Simulation summary

compound, space group, functional, lattice constant a [Å], length of lattice vector b [Å], unit cell dimension c [Å], angle β between lattice vectors a and c [deg], experiment
Bi4Pb7Se13, C2/m, BEEF-vdW, 14.448, 4.324, 24.262, 96.81, "a = 13.991, b = 4.262, c = 23.432 Å (300 K, on the paper's own axes)"